Simulation summary

formula & symmetry & system & functional & remark & result & lab value \\
\hline
tetragonal Sn₂TiO₄ & P4₂/mbc & Ge on the Ti site (Ge_Ti), 1/4 substitution & r2SCAN+rVV10 & - & calculated largest gap near EF 1.168 eV; calculated E_LUMO − E_HOMO 1.168 eV & Sn2TiO4 (P42/mbc): optical gap = 1.5 eV (roughly, the onset of the photovoltage, at an unstated temperature, by surface photovoltage spectroscopy, on a powder) \\
monoclinic SrPdIn₄ & P2₁/m & (100) surface plane, 8.8 Å thick & HSE06 & - & density of electronic states g(E) within roughly 0.2 eV on either side of the Fermi level 0.466 states/eV per atom & - \\
rhombohedral HgCrF₆ & R-3 & neutral Ar at an interstitial site (Arᵢ), supercell of 32 atoms & GW (G₀W₀@r2SCAN) & doubtful & calculated largest gap near EF 2.623 eV & - \\
monoclinic Li₃Ba₂NbN₄ & C2/c & (001) surface plane, 9.6 Å thick & HISS+SOC & - & IP 3.71 eV & - \\
rhombohedral CsRb₄CuSb₂ & R-3m & - & optB88-vdW & - & mean atomic volume 39.5 Å³/atom & - \\
trigonal MnS₂ & P-3m1 & atomically thin sheet, number of layers: 3 & SCAN+rVV10 & - & IP 6.01 eV & - \\
monoclinic ScSbO₄ & P2₁/c & - & SCAN+rVV10 & - & harmonic average of the effective mass of holes over crystal directions 1.800 m_0 & - \\
orthorhombic CaTl₂O₄ & Cmcm & In on the Tl site (In_Tl), 1/12 substitution & r²SCAN & - & lattice parameter a 3.322 angstrom; length of lattice vector b 11.03 angstrom; unit-cell edge length c 10.52 angstrom; average bond length at the dopant site (6 nearest neighbors) 2.218 angstrom; ΔV/V (per-atom volumes) -0.666 % & - \\
RbCrSe2 & R3m & (11-20) surface, 3.8 Å film & PBEsol & - & surface formation energy 0.30 J/m2 & - \\
MoPtNi2 & I-4m2 & - & HSE06 & - & calculated band gap 0.00 eV & - \\
lautite (CuAsS) & Pnma & (110) surface, 5.3 Å film & PBEsol & - & surface formation energy 0.46 J/m2 & - \\
orthorhombic CoPSe & Pca2₁ & Si on the P site (Si_P), 1/8 substitution & PBEsol & - & substitutional energy 1.09 eV & - \\
tetragonal YCuP & I4₁md & - & r2SCAN+SOC & - & mean atomic volume 17.5 Å³/atom & - \\
trigonal NiAgCu₄ & P-3m1 & (10-10) surface plane, 9.0 Å thick & vdW-DF-C09 & - & magnetization M 0.02 μB per atom & - \\
Ba8AuN2 & P-1 & P substituting for N, 1 in 6 & AM05 & - & density of electronic states g(E) within roughly 0.4 eV on either side of the Fermi level 0.632 states/eV per atom & - \\
triclinic BaGe₇As₃P₉ & P1 & - & SevenNet-l3i5 (machine-learned potential) & - & mean atomic volume 23.1 Å³/atom & - \\
Cd5ZnSTe5 & P3m1 & neutral Cd vacancy (site 3 of 5), 36-atom cell & r2SCAN+D4 & doubtful: the moment doesn't fit the electron count, so bands are partly filled on this k-mesh & net spin magnetization integrated over the cell 0.946 Bohr magnetons; largest on-site spin moment 0.161 Bohr magnetons & - \\
orthorhombic Zr₂Ni₂In & Cmmm & (100) surface plane, 7.8 Å thick & HSE06 & - & E_vac − EF 3.87 eV & - \\
RuO2 & P42/mnm & - & optB88-vdW & - & density of electronic states g(E) within roughly 0.4 eV on either side of the Fermi level 0.671 states/eV per atom & - \\
PdCoO₂ delafossite & - & Mn on the Co site (Mn_Co), 1/7 substitution & r2SCAN+rVV10 & - & density of electronic states g(E) within roughly 0.4 eV on either side of the Fermi level 0.316 states/eV per atom; spin polarization P close to the Fermi level 4.11 %; net spin magnetization integrated over the cell 3.307 Bohr magnetons; largest on-site spin moment 2.786 Bohr magnetons & - \\
monoclinic GeSiC₃ & Cm & P on the C site (P_C) (site 6 of 6), 1/18 substitution & r²SCAN & - & substitutional energy -0.65 eV & - \\
tetragonal CaRuRhC₂ & I-4m2 & Mn on the Ru site (Mn_Ru), 1/5 substitution & PBEsol & - & density of electronic states g(E) within roughly 0.4 eV on either side of the Fermi level 0.370 states/eV per atom & - \\
hexagonal VIr₃ & P6₃/mmc & - & MACE-MPA-0 (machine-learned potential) & - & mean atomic volume 14.0 Å³/atom & VIr3 (Pm-3m): volume = 13.83 Å³/atom (diffraction) \\
monoclinic Zn₄Ga₆AlIn₅ & C2/m & - & MACE-MPA-0 (machine-learned potential) & doubtful: the cell and its end members may not have kept one structure & mixing energy relative to Zn₂Ga₃Al₃ and Zn₂Ga₃In₃ in the Immm structure 22.24 meV atom⁻¹ & - \\